Simulation summary

Within PBE, trigonal Ca1 Mg2 Sb2 [P-3m1, #164] (under uniaxial strain of +1.2% in the [1-100] direction) is found to have a lowest zone-centre optic mode frequency (negative when imaginary) of 74.00 1/cm. Within PBE+D3, stishovite (SiO2) is found to have a computed minimum vertical band gap of 5.110 eV. In experiments on SiO2 (P42/mnm), the optical gap is 8.75 eV (single crystal, 290 K, optical absorption threshold). PbZnSeTe [R3m] was studied in r²SCAN (remark: doubtful), where its reciprocal of the direction-averaged inverse hole effective mass equals 0.552 mₑ. tetragonal As1 In4 Sb3 [P-4m2, #115] was studied in PBEsol, where its single-crystal elastic constant C44 equals 28.24 GPa, its Hill-averaged Poisson ratio equals 0.295, its empirically estimated Vickers hardness equals 3.255 GPa, its polycrystalline longitudinal sound velocity equals 3.621 km s⁻¹, its polycrystalline shear wave velocity equals 1.951 km s⁻¹ and its Debye temperature (elastic) equals 202.2 K. Within LDA, trigonal Br1 I1 Mg1 [P3m1, #156] (under uniaxial strain of +1.6% in the [11-20] direction) is found to have a computed minimum vertical band gap of 3.010 eV. orthorhombic Hf2 O6 Zr1 [C222, #21] (in the unit cell of GeHf2O6) was studied in PBEsol, where its computed minimum vertical band gap equals 4.555 eV. cubic Al4 P1 Sb3 [P-43m, #215] (under uniaxial strain of +2% in the [111] direction) was studied in PBE+D3, where its conduction-band effective mass equals 0.21 mₑ. GeSi2Sb4 [P21/m] was studied in PET-OMat-S (machine-learned potential), where its lowest zone-centre optic mode frequency (negative when imaginary) equals -34.02 1/cm. Within PBEsol+D3(BJ), rhombohedral Sn1 Te2 Zn1 [R-3m, #166] (pressurized to 3 GPa) is found to have a N(E) within ~0.2 eV of EF of 0.323 states/eV per atom and a ⟨vF⟩ of 8.629 10⁵ m/s. Within PBEsol, orthorhombic Cu1 Na1 S3 Th1 [Cmcm, #63] is found to have a Hill-averaged shear modulus GH of 18.18 GPa, a polycrystalline Young's modulus (Hill) of 47.07 GPa, a Hill-averaged Poisson ratio of 0.295, a polycrystalline longitudinal sound velocity of 3.454 km s⁻¹ and a polycrystalline shear wave velocity of 1.863 km s⁻¹. Within TPSS, hexagonal Mo1 Ru1 [P-6m2, #187] (+0.8% (0001) biaxial strain) is found to have a N(E) within ~0.2 eV of EF of 0.932 states/eV per atom and a ⟨vF⟩ of 4.913 10⁵ m/s. Within LDA, orthorhombic Cl3 I3 Ru2 [Amm2, #38] is found to have a N(E) within ~0.2 eV of EF of 0.701 states/eV per atom. Within PBE, B1 LaTe is found to have a single-crystal elastic constant C44 of 9.34 GPa. orthorhombic Co1 Fe1 Ni2 [Pmmm, #47] was studied in MEAM (force field) (remark: not the ground state), where its K0 equals 195 GPa. Within PBE+D3(BJ), trigonal Ga2 S2 Se1 [P-3m1, #164] (in the unit cell of Sc2S2Se) is found to have a ⟨dNN⟩ (Ga site, 4-fold coordination) of 2.434 Å. Within LDA, trigonal Li2ZrF6 (+1% equibiaxial strain in (0001), other strain components zero) is found to have a computed minimum vertical band gap of 6.816 eV. trigonal Cs2 I6 Ti1 W1 [P-3m1, #164] was studied in PBE, where its volume equals 39.4 Å³ per atom. GaAlNP [P3m1] was studied in PBE+D3, where its ΔHf equals -0.38 eV/atom. Within PBE, trigonal Ni1 Pt1 [P3m1, #156] (+1.6% equibiaxial strain in (11-20), other strain components zero) is found to have a magnetic moment of 0.50 Bohr magnetons per atom. Measurements on unstrained Ni1 Pt1 (disordered, Fm-3m) find a saturation moment per atom of 0.25 μB (disordered, vibrating sample magnetometer). Within PBE, MgPt [P213] (-0.5% biaxial strain in the (001) plane) is found to have a N(E) within ~0.2 eV of EF of 0.409 states/eV per atom, an E_strain of 0.379 meV/atom and an average of the two in-plane principal stresses (tension taken as positive) of -0.748 GPa. hexagonal As1 Be2 Na2 Sb1 [P-6m2, #187] was studied in PBEsol (remark: doubtful), where its static dielectric constant equals 13.9. Within SevenNet-l3i5 (machine-learned potential), SnO2 [P3221] is found to have a volume of 18.0 Å³ per atom. As measured, SnO2 (P42/mnm) has a volume of 11.91 Å³/atom (diffraction). Within LDA, cubic Ca2 O6 Pb1 Ti1 [Fm-3m, #225] is found to have a conduction-band effective mass of 0.38 mₑ. A sheet of GeSSe was studied in PET-MAD-S 1.6+D3(BJ) (machine-learned potential), where its average in-plane Young's modulus of the sheet equals 60.27 N/m.